Within HSE06, SmBi3S6 in P2_1/m (remark: 4f levels left out) is found to have a calculated minimum direct band gap of 2.01 eV.

Within Meep, on r²SCAN, NbSb6O12 in R-3 is found to have a WGP ER (λ = 365 nm) of 3.3 dB and a 365 nm transmittance as a wire-grid polarizer of 90 %.

InGa2AlO6 in C2/c was studied in HSE06, where its calculated energy gap equals 3.84 eV.

Al2SiTe in I-42d was studied in HSE06, where its HSE06 lattice thermal conductivity along the most conductive direction at room temperature equals 16.40 W/(m·K).

Within r2SCAN, PbBiO2Br in I4mm is found to have a density of 8.46 g/cm3, an E_hull (compound itself excluded from the hull) of 14 meV per atom and a cohesive energy per atom of 3.75 eV per atom.

Cu2S3 in Fdd2 was studied in at 0 K, r²SCAN+rVV10, where its max. clamped EO coefficient r_ij equals 4.07 pm/V, its max. n³r^S equals 92.9 pm/V and its best-direction ratio of clamped n³r to the dielectric constant along the field equals 10.95 pm/V.

Within r2SCAN, CaIn5O8 in F-43m is found to have a ρ(300 K) for 8 nm × 8 nm wire (r2SCAN, SOC-corrected where applicable) of 193.3 μΩ cm, a Drude relaxation time at room temperature (r2SCAN, with any spin-orbit correction) of 4.3 fs, an electrical resistivity due to phonon scattering at 77 K in the Ziman approximation, using r2SCAN with any correction for spin-orbit interaction of 20.81 μΩ cm, a bare plasma frequency from the r2SCAN functional, after any correction for spin-orbit effects of 2.66 eV, a phonon-limited TCR at room temperature of 0.379 % per K and a resistivity along the most resistive direction divided by that along the least resistive (r²SCAN, any spin-orbit correction included) of 1.00.

Within PBE0, Dy2O3 in Ia-3 is found to have an ε(0) of 12.6. Measurements on it find a static permittivity of 14.

Ba2TbWO6 in Fm-3m was studied in r2SCAN, where its incompressibility equals 153 GPa.

Within Boltzmann equation in r²SCAN+U, corundum-type In2O3 is found to have a κ_L,max/κ_L,min at room temperature from the r²SCAN+U phonon BTE of 1.00, a smallest principal value of the lattice thermal conductivity tensor at room temperature from the Boltzmann transport equation with r²SCAN+U of 16.02 W/(m·K), a mean relative phonon linewidth at room temperature (r2SCAN+U) of 1.8 % and a r2SCAN+U BTE lattice thermal conductivity κ_lat at room temperature, averaged over x, y and z of 16.02 W/(m·K). In the lab, In2O3 (Ia-3) shows a thermal conductivity of 15 W/(m K) (single crystal, 300 K).

BiP5 in P2_1 was studied in r2SCAN, where its incompressibility equals 36 GPa.

Within r2SCAN, C49 TiSi2 is found to have a principal plasma energy ratio ħω_p,mid/ħω_p,max of 0.97, a solar absorptivity of a planar surface of 47 %, a light transmittance τ_v of a layer of thickness 10 nm under daylight illumination of 18.7 %, a localised surface plasmon Q factor (−ε_1/ε_2) for 555 nm light of 0.00, a reflectivity at 555 nm of 51 % and a difference in %R between polarizations (λ = 555 nm) of 8 points.